DFT results

N12-SX gives Na<sub>3</sub>NiO<sub>2</sub> (P4<sub>2</sub>/mnm) a net spin moment of 0.17 Bohr magnetons per atom.
HSEsol gives Co2FeSi (Fm-3m) a net spin moment of 1.50 Bohr magnetons per atom. In the lab, it shows a saturation moment per atom of 1.48 μB (1.8 K, SQUID magnetometry).
GGA-PBEsol gives Co<sub>3</sub>FePd<sub>3</sub> (Imm2) a net spin moment of 1.29 Bohr magnetons per atom.
r2SCAN meta-GGA gives OPu (R-3m) (+0.8% uniaxial strain along [1-100]) a net spin moment of 0.00 Bohr magnetons per atom.